Computed values

crystal & symmetry & case & theory & remark & result & lab value \\
\hline
SnIn$_{2}$TeO$_{8}$ & Cmmm & - & HSE06 & doubtful: it includes the strain energy of another functional's geometry & formation enthalpy -1.42 eV per atom & - \\
GaAgMg$_{2}$S$_{4}$ & I$\bar{4}$2m & - & LDA & - & computed minimum direct energy gap 2.122 eV & - \\
SnCdNa$_{2}$S$_{4}$ & I$\bar{4}$ & Sr-for-Na substitution (Sr$_{Na}$) (site 2 of 2), substituted fraction x = 1/8 & PBEsol & - & computed largest gap near E$_{F}$ 1.623 eV; computed ε(lowest unoccupied) − ε(highest occupied) 0.000 eV & - \\
Mn$_{3}$Si & R$\bar{3}$m & - & PET-OMat-S (machine-learned potential) & - & cell volume per atom 11.7 Å3/atom & Mn3Si (Fm-3m): volume 11.67 Å³/atom (diffraction) \\
VMo$_{3}$S$_{6}$Se$_{2}$ & P3m1 & neutral vanadium on the S site (site 6 of 6), supercell size: 36 atoms, reference: pure elements & r2SCAN+D3(BJ) & doubtful: it includes the strain energy of another functional's geometry & ΔE$_{f}$ 3.74 eV & - \\
Al$_{2}$Sr$_{3}$As$_{4}$ & C2/m & - & PBEsol & - & cell volume per atom 25.9 Å3/atom & - \\
ordered W$_{0.5}$Mo$_{0.5}$Se$_{0.5}$Te$_{1.5}$ & Pmm2 & neutral Te on the W site (Te$_{W}$) (next to 6 Te), supercell size: 24 atoms, reference: pure elements & r2SCAN+rVV10 & doubtful & ΔE$_{f}$ 2.91 eV & - \\
Sn$_{2}$AuNi & Pmmn & (010) face, t$_{film}$ = 9.0 Å & HSE06 & - & computed band-gap energy 0.00 eV & - \\
TiCaSb$_{2}$ & R3m & (11$\bar{2}$0) face, t$_{film}$ = 8.1 Å & MGGAC & - & VBM depth below vacuum 4.01 eV & - \\
Pt$_{7}$SrBa$_{2}$B$_{2}$ & C2/m & neutral vacancy on the B sublattice (V$_{B}$), 36-site supercell & BEEF-vdW & - & DOS within ~0.4 eV of E$_{F}$ 0.308 states/eV per atom & - \\
MgGeAs2 & I-42d & Se substituting for Ge, 1 in 8 & HSE06 & doubtful: it includes the strain energy of another functional's geometry & substitution energy 2.19 eV & - \\
CdPb$_{2}$STe$_{2}$ & P$\bar{3}$m1 & (11$\bar{2}$0) face, t$_{film}$ = 6.5 Å & r2SCAN & - & computed band-gap energy 0.72 eV & - \\
InCuPd$_{4}$ & C2/m & (100) face, t$_{film}$ = 12.5 Å & r2SCAN & - & surface energy 1.61 J/m^2 & - \\
MnCs$_{2}$Cl$_{6}$ & Fm$\bar{3}$m & (110) face, t$_{film}$ = 3.6 Å & SevenNet-0 (machine-learned potential) & - & surface energy 0.12 J/m^2 & - \\
Y$_{4}$LaAs$_{5}$ & C2/m & - & MACE-MPA-0 (machine-learned potential) & - & G$_{H}$ 47.69 GPa; Young's modulus (Voigt–Reuss–Hill average) 117.3 GPa; isotropic Poisson ratio (VRH) 0.230; polycrystalline longitudinal elastic wave velocity v$_{l}$ 4.936 km s⁻¹; polycrystalline transverse sound velocity 2.924 km s⁻¹; Debye temperature from elastic constants 326.0 K & - \\
Pb4Se3Te & P4/mmm & (110) surface, 15.5 Å film & HSE06 & - & surface energy 0.18 J/m^2 & - \\